DFT results

According to PBEsol, Eu substituting for La (6-fold site) in La3NbO7 (Pnma) (1 in 12) has a total spin moment m$_{s}$ of the cell of 6 Bohr magnetons and a highest spin magnetic moment among all atomic sites of 6.085 Bohr magnetons. According to r2SCAN+rVV10, a boron atom occupying a carbon lattice site (B$_{C}$) (site 1 of 3) in Y$_{4}$C$_{5}$ (Pbam) (1/20 substitution) has a ΔE$_{sub}$ of 1.17 eV. According to optB86b-vdW, a sheet of MgI2 (P3m1) (1 layer) has an EA of 2.85 eV. At the rev-vdW-DF2 level, CuAs$_{3}$O$_{8}$ (C2/m) shows a calculated energy of the lowest unoccupied state relative to the highest occupied state of 0.000 eV. At the optB88-vdW level, a (100)-cut slab of Rb$_{3}$NiO$_{2}$ (≈9 Å thick, Rb → Cs substitution at the outermost Rb sites) shows a net spin moment of 0.17 μB/atom. According to HSE06, Sc3IrGa5 (P-62m) (remark: doubtful: it includes the strain energy of another functional's geometry) has a formation energy from the elements of -0.85 eV atom⁻¹. At the r2SCAN level, a (010)-oriented Rb$_{2}$In$_{2}$As$_{2}$O surface (C2/m) (4.3 Å thick layer) shows an ionisation energy of 2.66 eV. At the r2SCAN level, an oxygen atom occupying a sulfur lattice site (O$_{S}$) (site 2 of 3) in Sr$_{2}$SiS$_{4}$ (P2$_{1}$/m) (1/16 substitution) shows a calculated largest eigenvalue gap in the neighborhood of the Fermi level of 3.532 eV and a calculated energy of the lowest unoccupied state relative to the highest occupied state of 3.532 eV. In experiments on Sr2SiS4 (P21/m), the optical gap is 4.35 eV (roughly, the onset of absorption, at an unstated temperature, by diffuse reflectance, on a powder). At the LDA level, a sulfur atom occupying an arsenic lattice site (S$_{As}$) in Sr$_{5}$As$_{3}$H (P6$_{3}$/mcm) (1/12 substitution) (remark: doubtful: it includes the strain energy of another functional's geometry) shows a ΔE$_{sub}$ of -0.73 eV. According to PBEsol, the (110) surface of CaHfNi2 (P4/mmm) (9.1 Å film) (remark: doubtful) has a density of states within about 0.2 eV of the Fermi energy of 0.701 states/eV per atom. At the r2SCAN level, a (110)-oriented RuPdGa$_{2}$ surface (P4/mmm) (10.8 Å thick layer) shows a work function of 4.82 eV. According to HSE06, Ba$_{2}$CaRuO$_{6}$ (Fm$\bar{3}$m) (remark: not the ground state) has a calculated E$_{gap}$ of 0.00 eV. At the r2SCAN level, Pb substituting for In (site 1 of 3) in In3Ga3P2Sb4 (Cm) (1 in 9) shows an a of 14.47 Å, a b of 4.358 Å, a unit-cell parameter c of 12.30 Å, an average bond length at the dopant site (4 nearest neighbors) of 2.850 Å and an atomic volume change ΔΩ/Ω$_{0}$ of 1.070 %. At the r2SCAN level, Ba$_{8}$Sr$_{3}$CaN$_{4}$Bi$_{4}$ (I4/mmm) shows a formation energy from the elements of -1.01 eV atom⁻¹. According to vdW-DF-C09, CsSnBi (P63mc) has a mean atomic volume of 42.2 Å³/atom. At the r2SCAN+SOC level, Sc$_{10}$Ga$_{3}$As$_{3}$ (P$\bar{6}$2m) shows a density of states within about 0.4 eV of the Fermi energy of 0.632 states/eV per atom. According to r2SCAN, a tantalum atom occupying a zirconium lattice site (Ta$_{Zr}$) in ZrWO$_{4}$ (I4$_{1}$/amd) (1/4 substitution) has a ΔE$_{sub}$ of 3.18 eV. According to AM05, a neutral missing tin atom (V$_{Sn}$) (site 1 of 5) in La$_{3}$ScSn$_{12}$ (P4/mmm) (32-atom simulation cell) has a density of states within about 0.4 eV of the Fermi energy of 0.580 states/eV per atom. According to HSE06, Bi substituting for Ge in YGeS (I4/mmm) (1 in 10) has a density of states within about 0.4 eV of the Fermi energy of 0.270 states/eV per atom. At the SevenNet-l3i5 (machine-learned potential) level, Mo$_{2}$VO$_{6}$ (P4$_{2}$/mnm) (remark: doubtful: it relaxed to a cell whose proportions differ from the given one's by over 8%) shows a lowest Γ-point phonon frequency excluding acoustic modes (imaginary reported as negative) of -177.6 cm⁻¹. At the rVV10 level, MgGeF$_{4}$ (P1) shows a mean atomic volume of 14.0 Å³/atom. At the r2SCAN+D3(BJ) level, a (111)-oriented La$_{6}$CSb$_{2}$ surface (Fm$\bar{3}$m) (11.5 Å thick layer) shows a surface formation energy of 0.82 J/m². According to rMS-RPBEl, a palladium atom occupying a rhodium lattice site (Pd$_{Rh}$) (site 1 of 2) in RhAl$_{2}$ (P$\bar{6}$2m) (Pd doping level: 11.1%) has a density of states within about 0.4 eV of the Fermi energy of 0.284 states/eV per atom. At the TM level, Ti$_{7}$Cr$_{6}$ (R$\bar{3}$m) shows a calculated E$_{gap}$ of 0.00 eV.